We ran PBE on monoclinic lanthanum copper indium oxide LaCu<sub>2</sub>InO<sub>4</sub> (C2/m, No. 12) (+1% isotropic strain within the (001) plane) and found that its E<sub>strain</sub> is 1.462 meV per atom and its average in-plane stress (tensile positive) is 1.432 GPa. We ran PBEsol on a free-standing 2D crystal of NbWTe3S and found that its workfunction is 5.00 eV. We ran LDA on orthorhombic B<sub>3</sub>NP<sub>2</sub> (Imm2, No. 44) (+3% isotropic strain within the (100) plane) and found that its m<sub>e</sub>* is 0.37 m0. We ran SevenNet-l3i5 (machine-learned potential) on CsCl-type VRu (+2% isotropic strain within the (001) plane) and found that its E<sub>strain</sub> is 8.733 meV per atom and its average in-plane stress (tensile positive) is 5.181 GPa. In the lab, CaZrO3 (Pm-3m) shows a volume of 12.99 Å³/atom (diffraction). We ran rigid-ion Morse (force field) on cubic perovskite CaZrO<sub>3</sub> (Cmmm starting structure) and found that its mean atomic volume is 14.0 A^3/atom. We ran PBE on cubic Mo<sub>2</sub>Co intermetallic (Fm-3m, No. 225) (remark: not the ground state) and found that its D(E) averaged from about 0.2 eV below to about 0.2 eV above E<sub>F</sub> is 1.390 states/eV per atom, its ⟨v<sub>F</sub>⟩ is 3.157 10⁵ m/s and its spin polarization P close to the Fermi level is 5.05 %. Measurements on unstrained LiCl (NaCl structure, Fm-3m) find a band gap of 9.4 eV. When wurtzite LiCl (-1.6% isotropic strain within the (0001) plane) is calculated with PW91, the calculated direct band gap is 6.167 eV. Measurements on ZrC (Fm-3m) find a volume of 12.98 Å³/atom (298 K, diffraction). We ran MACE-MPA-0 (machine-learned potential) on rock-salt ZrC and found that its mean atomic volume is 13.2 A^3/atom. When trigonal indium aluminum arsenide In<sub>2</sub>AlAs<sub>3</sub> (P3m1, No. 156) (cell parameters taken from In<sub>2</sub>GaAs<sub>3</sub>) is calculated with PBEsol, the mean NN distance is 2.544 Å and the ⟨d⟩ from the Al site to its 4 NNs is 2.514 Å. We ran AM05 on trigonal barium strontium titanium oxide BaSr<sub>2</sub>Ti<sub>3</sub>O<sub>9</sub> (P-3m1, No. 164) and found that its formation enthalpy is -3.37 eV per atom. We ran PET-OMAD-S (machine-learned potential) on Rb2Mg5Sn3 (I4/mmm) and found that its lowest zone-centre optic mode frequency (negative when imaginary) is -30.13 cm^-1. When monoclinic titanium vanadium chromium carbide Ti<sub>4</sub>VCrC<sub>4</sub> (C2/m, No. 12) is calculated with LDA (remark: without LO-TO splitting), the highest-frequency Γ mode without LO–TO splitting is 752 cm^-1. When orthorhombic ordered Sn<sub>0.25</sub>Ge<sub>0.25</sub>Si<sub>0.5</sub>O<sub>2</sub> (Pmmm, No. 47) is calculated with PBE, the calculated direct band gap is 1.989 eV. We ran SevenNet-l3i5 (machine-learned potential) on trigonal Ti<sub>2</sub>HfCN<sub>2</sub> (P3m1, No. 156) ((0001) in-plane biaxial strain of +2%, no out-of-plane cell relaxation) and found that its E<sub>strain</sub> is 15.65 meV per atom and its average in-plane stress (tensile positive) is 11.41 GPa. We ran r2SCAN on tetragonal lead copper sulfide PbCu<sub>2</sub>S<sub>2</sub> (I4/mmm, No. 139) and found that its ρ is 7.392 g/cc, its mean NN distance is 2.541 Å, its lattice constant a is 3.725 Å, its c-axis lattice parameter is 12.90 Å and its ⟨d⟩ from the Pb site to its 8 NNs is 3.151 Å. When trigonal Na<sub>2</sub>PO<sub>8</sub>Br (P3, No. 143) (cell parameters taken from Na<sub>2</sub>PO<sub>8</sub>Cl) is calculated with PBEsol, the calculated energy gap is 0.00 eV. When trigonal WSiC<sub>2</sub> (P3m1, No. 156) is calculated with PBEsol, the electronic density of states at the Fermi level N(E<sub>F</sub>) is 0.261 states/eV per atom and the ⟨v<sub>F</sub>⟩ is 4.701 10⁵ m/s. When monoclinic lithium vanadium titanium oxide Li<sub>3</sub>V<sub>3</sub>TiO<sub>8</sub> (P2<sub>1</sub>/c, No. 14) is calculated with r2SCAN, the largest local spin magnetic moment μ<sub>spin</sub> is 1.770 μB. When orthorhombic Fe<sub>3</sub>O<sub>2</sub>F<sub>4</sub> (Pmn2<sub>1</sub>, No. 31) is calculated with RPBE (remark: not the ground state), the calculated energy gap is 0.00 eV. When monoclinic TiMoNb<sub>3</sub>Ru<sub>5</sub> intermetallic (Pm, No. 6) is calculated with r2SCAN, the formation enthalpy is -0.30 eV per atom. We ran vdW-DF-cx on HfZrN (Cmmm) (+2% uniaxial strain along [010]) and found that its D(E) averaged from about 0.2 eV below to about 0.2 eV above E<sub>F</sub> is 0.478 states/eV per atom, its E<sub>strain</sub> is 5.585 meV per atom and its uniaxial stress σ (positive in tension) is 5.738 GPa. In experiments on LiNO2 (phase not stated), the formation enthalpy is -372.4 kJ/mol (298 K). We ran PBEsol+D3(BJ) on LiNO2 (Imm2, #44) (remark: doubtful: it includes the strain energy of another functional's geometry) and found that its formation enthalpy is -1.01 eV per atom. When tetragonal CdGa<sub>2</sub>GeN<sub>4</sub> (I-4, No. 82) (+0.75% isotropic strain within the (001) plane) is calculated with PBEsol, the lattice constant a is 4.626 Å, the c-axis lattice parameter is 9.161 Å, the ρ is 6.447 g/cc, the mean NN distance is 1.947 Å, the shortest bond length from Ge to its first coordination sphere is 1.890 Å and the distance from Ge to its farthest first-shell neighbor is 1.890 Å. When trigonal Cd<sub>3</sub>SeTe<sub>2</sub> (P3m1, No. 156) (+0.5% [1-100] uniaxial strain) is calculated with bond-order (force field), the E<sub>strain</sub> is 0.116 meV per atom and the uniaxial stress σ (positive in tension) is 0.238 GPa. When HfMoWTiO8 (Pmmm) (-1% biaxial strain in the (100) plane) is calculated with PBE, the spin polarization P close to the Fermi level is 37.57 %, the largest local spin magnetic moment μ<sub>spin</sub> is 1.512 μB, the E<sub>strain</sub> is 2.644 meV per atom and the average in-plane stress (tensile positive) is -3.292 GPa. When a nanosheet of tin selenide SnSe<sub>2</sub> (biaxial in-plane strain ε = +1.5%) is calculated with PBE, the calculated direct band gap is 1.091 eV. We ran PBEsol on CuInAsCl (R3m) and found that its lattice constant a is 4.174 Å, its c-axis lattice parameter is 19.61 Å, its ρ is 4.862 g/cc and its mean NN distance is 2.418 Å. We ran PBEsol on Sr3Hf2TaO9 (P-3m1) and found that its mean atomic volume is 13.5 A^3/atom. We ran r2SCAN on YPbPO (P4/mmm) (remark: doubtful: it includes the strain energy of another functional's geometry) and found that its formation enthalpy is -1.33 eV per atom. We ran revPBE on CdTiN2 (R-3m) and found that its reciprocal of the direction-averaged inverse hole effective mass is 0.326 m0. When RuCoSn2 (P21) (+0.5% biaxial strain in the (010) plane) is calculated with PBE, the mean atomic volume is 17.0 A^3/atom. When TaW (Cmmm) is calculated with RPBE, the calculated energy gap is 0.00 eV.